Calculated properties

Q: What does r²SCAN give for Nb5Co3 (space group P4/mmm, #123)?
A: The crystal density is 8.60 g cm⁻³, the atomization energy per atom is 5.84 eV/atom and the total DOS at the Fermi energy is 0.675 per eV per atom.

Q: What does r²SCAN+U give for MnFeF5 (space group Immm, #71)?
A: The crystal density is 3.58 g cm⁻³ and the E_hull (compound itself excluded from the hull) is 33 meV atom⁻¹.

Q: What does r²SCAN give for a (111) slab of Be8BC2N (space group P4/mmm, #123)?
A: The VBM depth below vacuum is 3.56 eV.

As measured, Ga2O3 (C2/m) has a band gap of 4.8 eV.
Task: estimate the DD-RSH-CAM with spin-orbit coupling result for Ga2O3 (space group Pbcn).
Answer: calculated band gap 5.44 eV

Task: estimate the GGA-PBEsol result for Co3Al2 (space group I4/mmm) (remark: the magnetic order is undecided).
Answer: site magnetic moment (max.) 1.35 μB, magnetisation μ0M 0.54 T, modulus of the electron spin polarization P(EF) 50 % and energy advantage of parallel spin alignment over the best alternative arrangement 2 meV per magnetic atom

Task: estimate the HSE result for maghrebite (MgAl2(AsO4)2(OH)2·8H2O).
Answer: calculated smallest valence-to-conduction band separation at the same k-point 6.39 eV

Q: What does r²SCAN give for ZnGa2S4 (space group Fd-3m, #227)?
A: The electronic dielectric constant is 6.97, the lowest optical phonon frequency ω_opt(Γ) is 75 cm⁻¹ and the highest zone-centre phonon wavenumber with the longitudinal-optical (LO) correction is 397 cm⁻¹.

Task: estimate the r²SCAN result for Nb2S (space group P4/nmm, #129).
Answer: magnetic moment 0.00 μB/atom

Task: estimate the r²SCAN result for KSrGeNbO6 (space group P4/nmm, #129).
Answer: crystal density 5.47 g cm⁻³, E_hull (compound itself excluded from the hull) 27 meV atom⁻¹ and atomization energy per atom 5.62 eV/atom

Q: What does r²SCAN give for RhVO4 (space group Cmmm, #65)?
A: The shear modulus is 90 GPa and the Young's modulus of elasticity is 244 GPa.

Task: estimate the r²SCAN result for YIr2Pt5Al4 (space group I4/mmm, #139).
Answer: calculated band gap 0.00 eV

Task: estimate the r²SCAN+rVV10 result for BaWC2 (space group P1, #1).
Answer: ΔHf 0.03 eV/atom

Q: What does r²SCAN give for ZnTiN2 (space group P3m1)?
A: The crystal density is 5.54 g cm⁻³ and the atomization energy per atom is 4.95 eV/atom.

Task: estimate the r²SCAN result for V2CoH6 (space group Immm, #71).
Answer: shear modulus 60 GPa and Young's modulus of elasticity 155 GPa

Task: estimate the r²SCAN+U result for YWO4 (space group Cmmm).
Answer: bulk elastic modulus 195 GPa

Q: What does r²SCAN+U give for MgVSi2O6 (space group C2/c, #15)?
A: The bulk elastic modulus is 143 GPa.

Q: What does r²SCAN+U give for CuNiCoFeO4 (space group P21/m, #11)?
A: The crystal density is 6.00 g cm⁻³ and the E_hull (compound itself excluded from the hull) is 35 meV atom⁻¹.

Task: estimate the r²SCAN result for Ba3HfO5 (space group P4/mmm, #123).
Answer: crystal density 6.88 g cm⁻³, E_hull (compound itself excluded from the hull) 25 meV atom⁻¹ and atomization energy per atom 6.21 eV/atom

Task: estimate the r²SCAN result for Mn5Cu3 (space group P4/mmm, #123) (remark: the magnetic order is undecided).
Answer: magnetic moment 0.48 μB/atom

When LaBiOSeS (P4/nmm) is measured, the band gap is 0.5 eV (polycrystal, diffuse reflectance).
Q: What does HSE06 with spin-orbit coupling give for LaBiOSeS (space group P4/nmm, #129)?
A: The calculated band gap is 0.42 eV.

Q: What does r²SCAN give for Mg2Cr5C3 (space group P21/m, #11)?
A: The crystal density is 4.94 g cm⁻³, the E_hull (compound itself excluded from the hull) is 61 meV atom⁻¹, the atomization energy per atom is 4.31 eV/atom and the total DOS at the Fermi energy is 0.45 per eV per atom.

Task: estimate the r²SCAN result for Nb3Mo2C (space group P21/m, #11) (non-spin-polarized).
Answer: volume 15.4 Å^3/atom

Q: What does r²SCAN give for SrLaTiMoO6 (space group Pmmm, #47)?
A: The calculated band gap is 0.75 eV.

Q: What does r²SCAN+rVV10 give for Mg2SiSe4 (space group I-4, #82)?
A: The crystal density is 3.70 g cm⁻³, the E_hull (compound itself excluded from the hull) is 72 meV atom⁻¹ and the atomization energy per atom is 3.76 eV/atom.